[HSE] NaLi2AcP2 in No. 164, -3% equibiaxial strain in (0001): calculated band gap = 1.32 eV
[WC] Cs2Na2Mg4SbAs3 in No. 107, under biaxial strain of -3.6% in the (001) plane, other dimensions fixed: strain energy per atom = 17.76 meV atom⁻¹, ⟨σ∥⟩ (tension positive) = -2.871 GPa
[HSE] CaZn4Se4Te in Imm2, +3% shear strain between [100] and [010]: calculated band gap = 1.99 eV
[PET-OMat-S (machine-learned potential)] Zn2SSe in No. 122: mean κ_lat (T = 300 K) = 14.63 W/m·K, lattice thermal conductivity κ⊥ (normal to c) at 300 K = 14.52 W/m·K, c-axis lattice thermal conductivity at 300 K = 14.85 W/m·K, direction-averaged lattice contribution to the thermal conductivity at 300 K with every element isotopically pure = 15.36 W/m·K
[SevenNet-l3i5 (machine-learned potential)] ZrIrLiAl in No. 216: formation energy from the elements = -0.70 eV per atom
[PET-OMat-S (machine-learned potential)] InGaPSb in No. 31: volume = 27.8 Å3/atom
[r²SCAN] Hg2OS in No. 8: a-axis lattice constant = 13.28 Å, b-axis lattice constant = 3.897 Å, length of lattice vector c = 6.546 Å, theoretical density = 9.036 g/cm³, nearest-neighbor distance averaged over all atoms = 2.289 Å, angle β between the conventional lattice vectors a and c = 102.9 deg
[HSE] In2SeI4 in I4/mmm: calculated lowest direct bandgap = 1.896 eV
[HSE] Ca3Zn3Bi2SbH3 in No. 146 (remark: doubtful: it includes the strain energy of another functional's geometry): ΔE_mix vs. P3m1 CaZnSbH and P3m1 CaZnBiH = 0.618 meV atom⁻¹
[r2SCAN+rVV10] Ti2N2Se in No. 164, using the Zr2N2Se cell parameters: electronic density of states near the Fermi level (within about 0.2 eV) = 0.232 states/eV per atom
[GGA-PBEsol] nickel monoboride (NiB) in No. 63: shear sound speed (polycrystalline) = 4.009 km s⁻¹, Debye temperature from elastic wave velocities = 672.4 K
[PET-OMAD-S (machine-learned potential)] CdZn3O4 in No. 215 (remark: without LO-TO splitting): highest optical phonon frequency at Γ = 508 cm⁻¹
[GGA-PBEsol] Ag2HgGeS4 in No. 82: electron band mass = 0.06 mₑ
[r²SCAN] Rh2In3 in No. 164, under uniaxial strain of -2.4% in the [0001] direction: volume = 19.0 Å3/atom
[B1WC] bismuth oxysulfide (Bi2O2S) in No. 58, 8 GPa: calculated band gap = 1.54 eV
[PET-MAD-S 1.6 (machine-learned potential)] BaScAgTe2Se in Cmcm: formation energy from the elements = -1.48 eV per atom
[r²SCAN] ZrGeSb in P4/nmm, -1% uniaxial strain along [001] (remark: without LO-TO splitting): highest optical phonon frequency at Γ = 220 cm⁻¹
[MACE-MPA-0 (machine-learned potential)] TiVZn4 in No. 123: formation energy from the elements = -0.07 eV per atom
[WC] ReAlSi in P4/nmm (remark: doubtful: it includes the strain energy of another functional's geometry): formation energy from the elements = -0.50 eV per atom
[r²SCAN] ferroelectric LiNbO3 in R3c, +1.2% shear strain between [0001] and [1-100] (remark: without LO-TO splitting): highest optical phonon frequency at Γ = 889 cm⁻¹ [experiment: unstrained LiNbO3 (R-3): highest zone-centre phonon = 738 cm⁻¹ (powder, Raman scattering)]
[HSE06@PBE] cesium silver antimony chloride double perovskite in No. 225: calculated lowest direct bandgap = 3.309 eV
[MACE-MPA-0 (machine-learned potential)] InAl2P2As in No. 119, under biaxial strain of -4.5% in the (110) plane, other dimensions fixed: strain energy per atom = 56.72 meV atom⁻¹, ⟨σ∥⟩ (tension positive) = -9.376 GPa
[PET-OMat-S (machine-learned potential)] Al5P3Sb2 in R3m, -1.5% biaxial strain in the (10-10) plane: volume = 23.8 Å3/atom
[GGA-PBEsol] MgY3O in No. 221: directionally averaged bare plasma frequency = 3.409 eV, ⟨ρλ⟩ (orientational average) = 17.81 10⁻¹⁶ Ω m², ν (Hill average) = 0.221, aggregate compressional wave velocity VP = 5.491 km s⁻¹, shear sound speed (polycrystalline) = 3.288 km s⁻¹, Debye temperature from elastic wave velocities = 387.5 K
[HSE] MnZnSi in No. 139 (remark: doubtful): magnetic moment = 1.20 μ_B/atom
[GGA-PBEsol] HfZrV2Ge2 in No. 107, using the HfZrNb2Ge2 cell parameters: electronic density of states near the Fermi level (within about 0.2 eV) = 0.609 states/eV per atom
[GGA-PBEsol] Li4OBr2 in No. 139, under uniaxial strain of +1.5% in the [110] direction: strain energy per atom = 0.678 meV atom⁻¹, stress along the uniaxial loading direction (positive for tension) = 0.979 GPa
[r²SCAN] Ti6PtAu in No. 200: bulk resistivity at room temperature = 58.0 μΩ cm
[HSE] sodium gallium hydride (NaGaH4) in No. 63 (remark: doubtful: it includes the strain energy of another functional's geometry): formation energy from the elements = -0.13 eV per atom
[MACE-MPA-0 (machine-learned potential)] YSc2Al6 in P6/mmm: lowest zone-center optical phonon frequency (negative if imaginary) = 144.9 cm⁻¹
[GGA-PBEsol] BaZn2Si in No. 166: ⟨ρλ⟩ (orientational average) = 13.36 10⁻¹⁶ Ω m², basal-plane resistivity scaling figure of merit (ρ0λ) = 12.47 10⁻¹⁶ Ω m², ρ0 × λ (∥ c) = 15.59 10⁻¹⁶ Ω m², ν (Hill average) = 0.308, aggregate compressional wave velocity VP = 3.761 km s⁻¹, shear sound speed (polycrystalline) = 1.983 km s⁻¹
[r²SCAN] TaRuNiCu in Pmmm, -1.6% biaxial strain in the (001) plane: calculated band gap = 0.00 eV